Crystal & Symmetry & Case & Method & Result & experiment \\
\hline
HfSn3S4O4 & Cmmm & - & DFT (r2SCAN) & DOS within ~0.4 eV of EF 0.087 states/eV per atom & - \\
Zr2N & P42/mnm & - & PET-OMAD-S (machine-learned potential) & atomic volume 15.7 Å³ per atom & - \\
Ti3Fe6Sn2C & P-3m1 & - & PET-OMat-S (machine-learned potential) & atomic volume 12.7 Å³ per atom & - \\
Ge3Br2I4 & P-3m1 & under biaxial strain of +2% in the (0001) plane & optB88-vdW & atomic volume 36.1 Å³ per atom & - \\
scheelite-type calcium wolframate & - & under biaxial strain of -2% in the (001) plane & DFT-PBE & direction-averaged hole mass mh (harmonic mean) 2.159 m₀; energy relative to the unstrained structure 5.953 meV atom⁻¹; average in-plane stress (σxx + σyy)/2 (tensile > 0) -3.417 GPa & - \\
HfSnS4 & Cmmm & - & DFT-PBEsol & cell length a 8.452 Å; b-axis lattice constant 8.590 Å; cell length c 3.718 Å; ρ 5.235 g/cm³; average nearest-neighbor distance 2.498 Å; minimum distance from S to its nearest neighbors 2.490 Å & - \\
gahnite (zinc aluminate) & - & under biaxial strain of -2.4% in the (001) plane & DFT-PBE & atomic volume 9.5 Å³ per atom & unstrained ZnAl2O4 (Fd-3m): volume 9.46 Å³/atom (diffraction) \\
PbNbO3 & Pm-3m & constrained to the BaNbO3 lattice & PET-OMAD-S (machine-learned potential) & bulk modulus B 172 GPa & - \\
BaPb3 & R-3m & uniaxial [0001] strain of -1% & PBE+D3(BJ) & DOS within ~0.4 eV of EF 0.478 states/eV per atom; energy relative to the unstrained structure 0.574 meV atom⁻¹; uniaxial stress σ (positive in tension) -0.576 GPa & - \\
NaSbTe2 & R-3m & uniaxial [0001] strain of +3.6% & DFT-PBEsol & energy relative to the unstrained structure 3.497 meV atom⁻¹; uniaxial stress σ (positive in tension) 1.102 GPa; direction-averaged hole mass mh (harmonic mean) 0.594 m₀ & - \\
HfTiB2 & P2_1/m & under biaxial strain of +1% in the (001) plane, other dimensions fixed & DFT-PBE & DOS within ~0.2 eV of EF 0.520 states/eV per atom; energy relative to the unstrained structure 3.122 meV atom⁻¹; average in-plane stress (σxx + σyy)/2 (tensile > 0) 4.720 GPa & - \\
indium mononitride & - & uniaxial [0001] strain of -1.5% & DFT-PBE & lowest Γ-point phonon frequency excluding acoustic modes (imaginary reported as negative) 84.79 1/cm & - \\